Calculations on BaLa$_{2}$Hg$_{3}$ [P4/mmm] with r2SCAN+D3(BJ) yield a mean atomic volume of 31.0 Å3/atom.
With r2SCAN+SOC, we obtain for HfZrPd3Ag [Imm2] a mean atomic volume of 17.4 Å3/atom.
Calculations on Mg$_{3}$Pt$_{2}$Au [P4/mmm] (under biaxial strain of -0.75% in the (110) plane) with r²SCAN yield a mean atomic volume of 16.0 Å3/atom.
With GGA-PBEsol, we obtain for K$_{2}$HgBr$_{3}$Cl [Cm] a mean atomic volume of 31.9 Å3/atom.
Calculations on CsKNa$_{2}$Te$_{2}$ [P4mm] (under biaxial strain of +1.2% in the (110) plane) with PET-OMat-S (machine-learned potential) yield a mean atomic volume of 39.6 Å3/atom.
Calculations on cubic perovskite BaFeO$_{3}$ (under biaxial strain of +1.2% in the (111) plane) with r²SCAN yield a mean atomic volume of 12.5 Å3/atom. When unstrained BaFeO3 (R3m) is measured, the volume is 13.08 Å³/atom (293 K, diffraction).
With DFT-LDA, we obtain for TiAu$_{4}$ [I4/m] (under biaxial strain of +2.4% in the (110) plane) a mean atomic volume of 16.7 Å3/atom.
Calculations on K$_{2}$GaO$_{2}$F [P$\bar{3}$m1] with HSE yield a mean atomic volume of 13.5 Å3/atom.
Calculations on CaLaPdAg [Amm2] with MACE-MPA-0 (machine-learned potential) yield a mean atomic volume of 26.4 Å3/atom.
With GGA-PBEsol, we obtain for Nb8AlGaGe2 [P422] a mean atomic volume of 16.7 Å3/atom.
With rVV10, we obtain for Bi$_{2}$Se$_{3}$ (bismuth triselenide) [P$\bar{3}$m1] a mean atomic volume of 30.7 Å3/atom. As measured, Bi2Se3 (R-3m) has a volume of 28.38 Å³/atom (diffraction).
Calculations on bismuthinite (bismuth trisulfide) with rVV10 yield a mean atomic volume of 26.0 Å3/atom. Experiment gives it a volume of 24.91 Å³/atom (diffraction).
With MS1, we obtain for Nb$_{2}$C (niobium hemicarbide) [Pnnm] a mean atomic volume of 13.9 Å3/atom.
Calculations on GaAlNAs [P222$_{1}$] (under biaxial strain of -1% in the (010) plane) with GGA-PBEsol yield a mean atomic volume of 15.8 Å3/atom.
Calculations on Hf$_{3}$PdAg$_{2}$ [P4/mmm] with GGA-PBEsol yield a mean atomic volume of 18.6 Å3/atom.
With r²SCAN, we obtain for Nb$_{2}$GaC (niobium gallium carbide) [R3m] a mean atomic volume of 14.4 Å3/atom.